Computed values

A slab cut parallel to the (10-10) plane of NbN (niobium(III) nitride) (about 8 Å thick, with Ta for the outermost Nb) was studied in GGA-PBEsol, where its density of states N(E) averaged over approximately E_F ± 0.2 eV equals 0.474 states/eV per atom.

A neutral vacancy on the Zn sublattice (VZn) (site 3 of 4) in 8H-zinc monosulfide (48-atom cell, Zn-rich) was studied in PBE+D3(BJ) (remark: doubtful: it includes the strain energy of another functional's geometry), where its formation enthalpy equals 4.06 eV.

Within optB86b-vdW, Al3Cu2Ni (P-3m1, trigonal) (remark: doubtful: it includes the strain energy of another functional's geometry) is found to have a heat of formation of -0.35 eV/atom.

A neutral vacancy on the Cd sublattice (VCd) in ordered Cd0.5Zn0.5S (P3m1, trigonal) (36-atom cell) was studied in GGA-PBE (remark: doubtful: the moment doesn't fit the electron count, so bands are partly filled on this k-mesh), where its computed largest energy gap near the Fermi level equals 1.369 eV and its computed HOMO-LUMO gap equals 0.000 eV.

Ag substituting for Cu in NiCuAl2 (P4/mmm) (25% Ag) was studied in GGA-PBEsol, where its cell parameter a equals 2.902 angstrom, its c equals 6.000 angstrom, its mean distance between the dopant and its 14 nearest neighbours equals 2.762 angstrom and its change in cell volume per atom equals 3.127 %.

Experiment gives Pd (Fm-3m) a volume of 14.71 Å³/atom (diffraction). face-centered cubic palladium was studied in LDA, where its volume equals 14.2 A^3/atom.

The (001) surface of MoPt2 (Immm) (4.2 Å film) was studied in GGA-PBE, where its surface energy σ equals 2.38 J/m2.

Within r²SCAN, a neutral Al-on-Pb antisite (AlPb) in SnAl2PbO6 (R3, rhombohedral) (40-atom cell) is found to have an avg. 1NN radial relaxation around the defect (+ outward, − inward) of -0.358 angstrom and a maximum host-atom displacement of 0.503 angstrom.

Within GGA-PBE, Al2Ni3Sb2(010) surface (Cm, monoclinic) (7.9 Å film) is found to have a mean NN distance of 2.467 angstrom, a slab thickness between the outermost nuclei of 6.471 angstrom and a smallest interatomic separation of 2.385 angstrom.

A (11-20)-oriented surface of ZnSiN2 (zinc silicon nitride) (P3m1, trigonal) (9.2 Å film) was studied in GGA-PBE, where its surface energy σ equals 0.87 J/m2.

SnTiO4(100) surface (I-4m2, tetragonal) (3.9 Å film) was studied in GGA-PBE, where its computed band gap E_g equals 2.78 eV.

A sheet of InGaS2 (P63mc) (2 layers) was studied in HSE06@PBE (remark: doubtful), where its conduction band minimum below the vacuum level equals 4.58 eV.

Within GGA-PBEsol, the (100) surface of Ir3Rh (I4/mmm) (7.6 Å film) is found to have a density of states N(E) averaged over approximately E_F ± 0.2 eV of 1.570 states/eV per atom.

Within GGA-PBEsol, neutral interstitial Si (Si_i) in ordered Cd0.5Zn0.5SiO3 (R3, rhombohedral) (40-atom cell) is found to have a computed largest energy gap near the Fermi level of 1.337 eV and a computed HOMO-LUMO gap of 0.588 eV.

A neutral vacancy on the Be sublattice (VBe) in Co2BeO3 (Imm2, orthorhombic) (30-atom cell) was studied in GGA-PBE, where its computed largest energy gap near the Fermi level equals 0.279 eV.

Within SevenNet-0 (machine-learned potential), ordered Sn0.25Si0.75O2 (C2, monoclinic) is found to have a volume of 16.5 A^3/atom.